- MgCdZn4O6 [Cm, monoclinic]: DFT-HSE06 computed band gap 2.45 eV
- ScCrW4 [Cm, monoclinic], at 3 GPa: HSE12 volume 15.6 Å³ per atom
- Fe8CoNi [P3m1, trigonal]: EAM (force field) shear modulus (Hill average) 30.97 GPa, Young's modulus (Hill average) 85.28 GPa, elastic constant C11 163.8 GPa, elastic constant C12 131.6 GPa, elastic constant C13 54.89 GPa, elastic constant C33 227.2 GPa
- Pt2CoAl3 [P4/mmm, tetragonal]: LDA (VWN) density of states within about 0.2 eV of the Fermi level 0.560 states/eV per atom
- IrPtCuAl6 [P4mm, tetragonal]: DFT-HSE06 computed band gap 0.00 eV
- Zr3Pd3Al2Ga [Amm2, orthorhombic], Amm2 order with 50% unlike pairs: DFT-PBEsol formation energy -0.79 eV per atom
- Fe2BC3 [Fmm2, orthorhombic]: DFT (LDA) (remark: doubtful: it includes the strain energy of another functional's geometry) formation energy 0.25 eV per atom
- Mn2NiSn [P4/mmm, tetragonal]: HISS (remark: doubtful: it relaxed to a cell whose proportions differ from the given one's by over 8%; without LO-TO splitting) highest zone-center phonon frequency 223 cm⁻¹
- Fe3Pt [P2/m]: DFT-HSE06 computed band gap 0.00 eV
- ordered Ga0.5Al0.5N [P3m1, trigonal], P3m1 order with 38% unlike pairs: PET-OMAD-S (machine-learned potential) energy relative to the P3m1 order with 25% unlike pairs 0.281 meV/atom
- Cr4MoN3 [P63/mmc, hexagonal]: DFT-PBEsol (remark: not the ground state; doubtful) density of states within about 0.4 eV of the Fermi level 0.858 states/eV per atom, spin polarisation near the Fermi level 22.51 %, largest spin moment on one atom 2.078 μB
- MgBeZn4S6 [Cm, monoclinic]: DFT-r2SCAN formation energy -1.11 eV per atom
- GaAl4N2As3 [I-4m2, tetragonal]: PET-MAD-S 1.6 (machine-learned potential) bulk modulus 101 GPa
- Cs4Pb2Cl4IBr3 [Amm2, orthorhombic]: AM05+SOC mean electron effective mass 0.31 electron masses
- Lu2Zn3Si [Fmmm, orthorhombic]: DFT-r2SCAN density of states within about 0.4 eV of the Fermi level 0.450 states/eV per atom
- trirutile MgBi2O6, +2% biaxial strain in the (001) plane, other dimensions held: rMS-RPBEl computed band gap 0.00 eV [experimental value: MgBi2O6 (P42/mnm): optical gap 1.8 eV (at an unstated temperature, on a degenerate n-type polycrystal)]